| formula | symmetry | system | theory | remark | result | expt. |
|---|---|---|---|---|---|---|
| C18H16N2S4 | P-1 | - | HSE06+D3 | - | atomic volume 11.4 Å3/atom | - |
| FeIrZn4 | C2/m | - | PET-OMat-S (machine-learned potential) | - | formation energy per atom -0.08 eV atom⁻¹ | - |
| Rh4NiPtAl6 | P4/mmm | - | DFT-r2SCAN | doubtful: it includes the strain energy of another functional's geometry | formation energy per atom -1.05 eV atom⁻¹ | - |
| VMo2Se2Te4 | P3m1 | on the lattice of HfMo2Se2Te4 | DFT-HSE06 | - | net magnetization 0.12 Bohr magnetons per atom | - |
| HfMnRhGe | F-43m | - | MS2 | - | formation energy per atom -0.63 eV atom⁻¹ | - |
| MoNi2Ga | P4/mmm | - | MS0 | - | formation energy per atom -0.19 eV atom⁻¹ | - |
| InAl5As3P3 | P3m1 | -2.25% [11-20] uniaxial strain | GLLB-SC | - | conduction-band effective mass 0.34 m0 | - |
| SnHg3S4 | P-43m | +2% biaxial strain in the (001) plane | r2SCAN+SOC | - | computed E_gap 0.44 eV | - |
| ZrTiPd2Si2 | R3m | - | PET-OMat-S (machine-learned potential) | - | atomic volume 17.9 Å3/atom | - |
| AlGaS2Se | Cmc21 | - | mTASK | doubtful | conduction-band effective mass 0.46 m0 | - |
| FeMn3Ni3 | R3m | - | DFT-r2SCAN | - | a 2.442 angstrom; lattice parameter c 42.08 angstrom; theoretical density 9.095 g/cc; average nearest-neighbor distance 2.396 angstrom; distance from iron to the closest atom in its first coordination shell 2.349 angstrom; longest Fe–neighbour distance in the first coordination sphere 2.494 angstrom | - |
| USiS | P4/nmm | - | DFT-PBEsol | - | DOS within ~0.2 eV of E_F 1.504 states/eV per atom; DOS spin polarization near E_F 63.67 %; polycrystalline shear modulus in the Voigt-Reuss-Hill approximation 83.10 GPa; polycrystalline Young's modulus (Hill) 201.0 GPa; elastic stiffness constant C11 236.0 GPa; elastic stiffness constant C12 140.2 GPa | - |
| Ga8Te5Se3 | Pm | ordered Pm structure with 47% unlike-atom pairs | DFT (LDA) | doubtful: the result may owe much to the strain of another method's geometry | computed E_gap 0.35 eV | - |
| Mn3Ru3Pt2Ni2 | P4mm | - | PBEsol+DMFT | not the ground state | maximum dynamically screened moment of a d shell in the paramagnetic state 3.520 μ_B; maximum instantaneous local moment of a d shell 3.683 μ_B | - |
| C24H28N2O4 | C2/c | under 3 GPa | r2SCAN+rVV10 | - | atomic volume 7.7 Å3/atom | C24H28N2O4 (C2/c) at ambient pressure: volume 9.47 Å³/atom (173 K, diffraction) |
| VPd3 | P63/mmc | -0.75% biaxial strain in the (0001) plane | MEAM (force field) | - | atomic volume 14.4 Å3/atom | unstrained VPd3 (I4/mmm): volume 14.34 Å³/atom (diffraction) |
| Ti3Co3GeSi2 | P-6 | - | SevenNet-0 (machine-learned potential) | - | formation energy per atom -0.78 eV atom⁻¹ | - |
| Ir2Ga5 | C2/c | - | OFR2 | - | DOS within ~0.4 eV of E_F 0.184 states/eV per atom | - |
| UNiSb | P6_3/mmc | - | DFT (LDA) | - | net magnetization 0.56 Bohr magnetons per atom | - |
| ZrTiPt2Pd4 | P4/mmm | - | rev-vdW-DF2 | - | atomic volume 15.5 Å3/atom | - |
| NbAu | P4/mmm | -1% isotropic strain within the (001) plane | DFT-r2SCAN | - | DOS within ~0.2 eV of E_F 0.811 states/eV per atom; average Fermi velocity 5.595 10⁵ m/s; average in-plane stress (tensile positive) -1.575 GPa | - |
| InSb | R-3m | - | BEEF-vdW | - | atomic volume 30.0 Å3/atom | InSb (F-43m): volume 33.85 Å³/atom (diffraction) |
| Ga3Al2As5 | I-4m2 | +1.5% uniaxial strain along [100] | AM05 | - | computed lowest direct band-gap energy E_dir 0.851 eV | Al0.40Ga0.60As (alloy, F-43m): band gap 1.92 eV (film, 296 K, band-edge photoluminescence peak energy, composition by AES) |
| Ga2Al2AsSb3 | Pmm2 | Pmm2 ordering | DFT-r2SCAN | - | computed E_gap 0.50 eV | - |
| Pb2CaB6O12 | R-3 | -2.25% biaxial strain in the (0001) plane, other dimensions held | r2SCAN+rVV10 | - | directionally averaged hole effective mass (harmonic mean) 1.458 m0; total energy per atom referenced to zero strain 9.495 meV atom⁻¹; average in-plane stress (tensile positive) -5.682 GPa | - |
| NpBr3 | P6_3/m | +2.4% biaxial strain parallel to (0001), zero out-of-plane strain | PBEsol+U+SOC | - | net magnetization 0.91 Bohr magnetons per atom | - |
| KHI2 | R-3m | - | AM05 | - | formation energy per atom -0.81 eV atom⁻¹ | - |
| HfTiAu2 | C2/m | - | DFT (LDA) | - | DOS within ~0.2 eV of E_F 0.912 states/eV per atom; DOS spin polarization near E_F 19.50 %; highest spin magnetic moment among all atomic sites 0.885 μ_B | - |
| AgMg5 | I4/mcm | - | HSEsol | - | computed E_gap 0.00 eV | - |
| KNbS2 | P-6m2 | - | vdW-DF-C09 | - | formation energy per atom -1.58 eV atom⁻¹ | - |
| MgZr3Ir2NiIn2 | Amm2 | - | TPSS | doubtful: it includes the strain energy of another functional's geometry | formation energy per atom -0.56 eV atom⁻¹ | - |
| Ag3NbSe3Te | R3m | - | DFT-PBEsol | without LO-TO splitting | ω_max(Γ) 283 cm-1 | - |